{"formula": "Fe3Co3Ni", "sg": "R3m", "xc": "GGA-PBEsol", "softest optical mode frequency at q = 0 (negative if unstable) [cm^-1]": 33.08}
{"formula": "hafnium tritelluride (HfTe3)", "sg": "P2_1/m", "case": "Te-site I (I_Te) (site 1 of 3), substitution level 1/24", "xc": "vdW-DF3-opt2", "density of states N(E) averaged over approximately EF ± 0.4 eV [states/eV per atom]": 0.315}
{"formula": "Sc3AlO", "sg": "Pm-3m", "case": "Al-site Zn (Zn_Al), substitution level 1/8", "xc": "optB88-vdW", "remark": "doubtful: it includes the strain energy of another functional's geometry", "ΔE_sub [eV]": 0.25}
{"formula": "yttrium disilicide (YSi2)", "case": "thin film exposing the (110) face, thickness ~8 Å, Lu replacing the outermost Y atoms", "xc": "HISS+SOC", "workfunction [eV]": 3.97}
{"formula": "face-centered cubic thulium", "xc": "GGA-PBEsol", "unit-cell edge length a [Å]": 5.013, "crystal density [g/cc]": 8.905, "⟨dNN⟩ [Å]": 3.545, "minimum atomic pair distance r_min [Å]": 3.545, "lab value": "Tm (P63/mmc): density 9.32 g/cm³"}
{"formula": "MoPt2Cu", "sg": "P4/mmm", "xc": "rVV10", "density of states N(E) averaged over approximately EF ± 0.4 eV [states/eV per atom]": 0.599}
{"formula": "TiTa2Ru4Al (11-20)", "sg": "R-3m", "case": "6.5 Å thick", "xc": "HSE", "workfunction [eV]": 4.68}
{"formula": "Au2Ag2SnBi", "sg": "I4mm", "xc": "HSE", "density of states N(E) averaged over approximately EF ± 0.2 eV [states/eV per atom]": 0.289}
{"formula": "Pb6TeSe3Br4", "sg": "P1", "xc": "GGA-PBEsol", "electron effective mass m* [m₀]": 0.27}
{"formula": "Sr3Ag", "sg": "R-3c", "xc": "r²SCAN", "density of states N(E) averaged over approximately EF ± 0.4 eV [states/eV per atom]": 0.878}
{"formula": "ordered Na0.5Li0.5BeP (11-20)", "sg": "P-3m1", "case": "5.5 Å thick", "xc": "DFT-LDA", "ionization energy [eV]": 4.85}
{"formula": "Ti4Ir7Si6", "sg": "Im-3m", "xc": "vdW-DF-cx", "density of states N(E) averaged over approximately EF ± 0.4 eV [states/eV per atom]": 0.705}
{"formula": "Sc4Ga3Ge", "sg": "Pmm2", "case": "Ga-site Sn (Sn_Ga) (site 1 of 3), substitution level 1/12", "xc": "HSE", "density of states N(E) averaged over approximately EF ± 0.4 eV [states/eV per atom]": 0.541}
{"formula": "AgInZrTe3", "sg": "P-1", "case": "Te-site As (As_Te) (3-fold site), substitution level 1/18", "xc": "GGA-PBEsol", "ΔE_sub [eV]": 0.51}
{"formula": "Li2SrSe2", "sg": "P-3m1", "case": "(11-20) surface, 8.6 Å film", "xc": "SG4", "E_vac − E_CBM [eV]": 1.91}
{"formula": "BaPdI4O12", "sg": "P1", "xc": "HSE", "calculated largest eigenvalue gap in the neighborhood of the Fermi level [eV]": 3.941, "calculated HOMO-LUMO energy gap ΔEHL [eV]": 3.941, "lab value": "band gap 1.97 eV (UV-vis diffuse reflectance)"}
{"formula": "LaCoNiGa5", "sg": "Imm2", "xc": "r2SCAN+rVV10", "density of states N(E) averaged over approximately EF ± 0.4 eV [states/eV per atom]": 0.393, "excess enthalpy over a mechanical mixture of Immm LaCo2Ga5 and Immm LaNi2Ga5 [meV/atom]": -4.603}
{"formula": "Mo3Ni2N", "sg": "P4132", "case": "neutral H interstitial, 24-atom cell", "xc": "r²SCAN", "density of states N(E) averaged over approximately EF ± 0.4 eV [states/eV per atom]": 0.541}
{"formula": "GeSi3C3Sn (010)", "sg": "Amm2", "case": "13.8 Å thick", "xc": "HSE", "workfunction [eV]": 4.93}
{"formula": "Ti2WMn3", "sg": "P4/mmm", "case": "neutral W-on-Mn antisite defect (W_Mn) (8-fold site), periodic cell with 24 atoms", "xc": "r²SCAN", "average outward relaxation of the first-neighbor shell around the defect [Å]": 0.043, "largest displacement magnitude among host-lattice atoms [Å]": 0.049}
{"formula": "ordered In0.8Ga0.2As0.2Sb0.8", "sg": "Imm2", "xc": "HSE", "calculated HOMO-LUMO energy gap ΔEHL [eV]": 0.148}
{"formula": "LiNbFeSn (110)", "sg": "F-43m", "case": "6.5 Å thick", "xc": "GGA-PBEsol", "largest single-site spin moment (m_max) [μB]": 1.761}
{"formula": "cadmium stannate (Cd2SnO4)", "sg": "Pbam", "case": "(110) slab, 9.7 Å thick", "xc": "vdW-DF-cx", "remark": "doubtful: it includes the strain energy of another functional's geometry", "specific surface energy [J/m²]": 1.36}
{"formula": "SrGe2I6", "sg": "C2/m", "xc": "r2SCAN+rVV10", "unit-cell edge length a [Å]": 18.61, "lattice parameter b [Å]": 4.379, "unit cell dimension c [Å]": 8.838, "crystal density [g/cc]": 4.677, "⟨dNN⟩ [Å]": 3.030, "cell angle beta (conventional cell) [degrees]": 101.4}